According to GFN1-xTB (tight binding), Mo1 Re1 S8 W2 (Pmm2) (+0.75% biaxial strain parallel to (010)) (remark: doubtful: it relaxed to a cell whose proportions differ from the given one's by over 8%) has a volume of 17.5 Å³ per atom.
According to DFT-r2SCAN, Ba2 O6 Sn1 Ti1 (Pmm2) has a theoretical band gap of 2.67 eV.
At the DFT-PBEsol level, ordered Hf0.5Zr0.5O2 (P-4m2) (+0.5% biaxial strain parallel to (001)) shows a lattice constant a of 3.587 Å, a lattice constant c of 5.143 Å, a density of 8.373 g/cm³, a mean distance to the nearest neighbour of 2.072 Å, a shortest distance from Zr to its first shell of neighbours of 2.077 Å and a longest distance from Zr to its first shell of neighbours of 2.077 Å.
At the DFT-PBEsol level, ordered Mg0.5Zn0.5O (R-3m) (-0.8% uniaxial deformation along [1-100]) shows an energy relative to the unstrained cell of 0.520 meV/atom and a uniaxial stress, positive in tension of -2.001 GPa.
According to WC, half-Heusler TaFeSb (F-43m) has a hole mass (harmonic mean over directions) of 0.934 m_e, a shear modulus (Hill average) of 97.98 GPa, a Young's modulus (Hill average) of 251.8 GPa, an elastic constant C11 of 359.2 GPa and an elastic constant C12 of 112.8 GPa.
At the DFT (LDA) level, rhombohedral Bi (R-3m) shows an elastic constant C44 of 11.12 GPa. In the lab, it shows a C44 of 11.23 GPa (single crystal, 295 K).
At the DFT-r2SCAN level, Hf1 O6 Sr2 Ti1 (Amm2) (-2.4% uniaxial deformation along [100]) shows a volume of 12.9 Å³ per atom.
At the SevenNet-l3i5 (machine-learned potential) level, Pb3HfZr2O9 (Cmmm) shows a volume of 14.8 Å³ per atom.
According to DFT-PBE, a sheet of SrBi2O4 (+0.75% biaxial strain in its plane) has a hole mass (harmonic mean over directions) of 2.761 m_e, an energy relative to the unstrained cell of 0.277 meV/atom and a mean in-plane stress, positive in tension of 0.537 N/m.
According to PET-OMat-S (machine-learned potential), hexagonal diamond silicon (+1% uniaxial deformation along [1-100]) (remark: without LO-TO splitting) has a highest zone-center phonon of 504 cm⁻¹. Experiment gives unstrained Si (4-layer polytype, P63/mmc) a highest zone-centre phonon of 516 cm⁻¹ (powder, Raman at room temperature).
According to PET-MAD-S 1.6 (machine-learned potential), ordered Hf0.25Ti0.75Si (Pm) (-4.5% biaxial strain parallel to (001)) has a volume of 14.6 Å³ per atom.
According to WC, β-titanium (at a pressure of 5 GPa) has a density of states within about 0.2 eV of the Fermi level of 2.161 states/eV per atom and a mean Fermi velocity of 3.110 10⁵ m/s.
According to DFT-PBEsol, rocksalt lead telluride (Fm-3m) has a density of 8.318 g/cm³, a mean distance to the nearest neighbour of 3.221 Å, a lattice constant a of 6.442 Å and a mean distance from the Pb site to its 6 nearest neighbours of 3.221 Å. Experimentally, it has a density of 8.16 g/cm³ (altaite, 293 K) and a = 6.46 Å (cubic, 298 K).
At the HSE06@PBE level, magnesium silicon nitride (P3m1) (at a pressure of 3 GPa) shows a theoretical smallest direct gap of 2.992 eV. Measurements on MgSiN2 (Pna21) find a smallest direct gap of 6.35 eV (film, optical transmittance).
At the PBE+D3(BJ) level, ordered GaTe0.5Se0.5 (R3m) shows an elastic constant C33 of 35.95 GPa, an elastic constant C44 of 10.35 GPa and a Poisson's ratio (Hill average) of 0.250.
According to HSE03, a sheet of CrSiTe3 has a magnetic moment of 0.60 μB per atom.
According to DFT-r2SCAN, ordered Hf0.75Zr0.25O2 (P1) (+1.5% biaxial strain parallel to (001)) (remark: doubtful) has an energy relative to the unstrained cell of 6.949 meV/atom.
According to DFT-PBE, Ga3Al3AsP5 (P1) (at 0.5 GPa) has a lattice constant a of 5.533 Å, a lattice constant b of 6.772 Å, a lattice constant c of 7.823 Å, a density of 3.400 g/cm³, a mean distance to the nearest neighbour of 2.384 Å and a shortest distance from Al to its first shell of neighbours of 2.375 Å.
According to MACE-MPA-0 (machine-learned potential), Ir2 Si1 (P63/mmc) has a lowest optical phonon at the zone centre (negative if imaginary) of -181.2 cm⁻¹.
At the DFT-r2SCAN level, Ge2 N4 Sn1 (P21/m) shows a volume of 13.7 Å³ per atom.
At the DFT-r2SCAN level, W2Mo3 (C2/m) (+2% uniaxial strain along [001], other dimensions held) shows a density of states within about 0.2 eV of the Fermi level of 0.506 states/eV per atom, an energy relative to the unstrained cell of 8.119 meV/atom and a uniaxial stress, positive in tension of 8.363 GPa.
According to DFT-PBEsol, cesium silver antimony iodide (P4/mmm) (+1.2% biaxial strain parallel to (100)) has a volume of 42.8 Å³ per atom.
According to DFT-PBE, Al1 Ga5 N6 (P31m) (-2% uniaxial deformation along [11-20]) has a mean transverse strain of 0.477 %.
At the DFT-PBEsol level, Ge3 Nb1 Si3 Ta2 (C2) (+0.5% uniaxial deformation along [100]) shows a longest distance from Ge to its first shell of neighbours of 2.853 Å and a mean transverse strain of -0.087 %.